Calculated properties

MgO7Zn6 (space group R3m, no. 160)
functional: LDA
mean atomic volume: 11.5 Å^3/atom

cubic Laves phase MgZn2
functional: SevenNet-l3i5 (machine-learned potential)
mean atomic volume: 16.9 Å^3/atom
experimental value: MgZn2 (P63/mmc): volume = 16.23 Å³/atom (diffraction)

AlInN3Sc (space group C2/c, no. 15)
functional: PBE
mean atomic volume: 11.1 Å^3/atom

Al3RuTi2 (space group I-4m2, no. 119), +1.2% biaxial strain in the (001) plane
functional: PET-OMat-S (machine-learned potential)
mean atomic volume: 15.9 Å^3/atom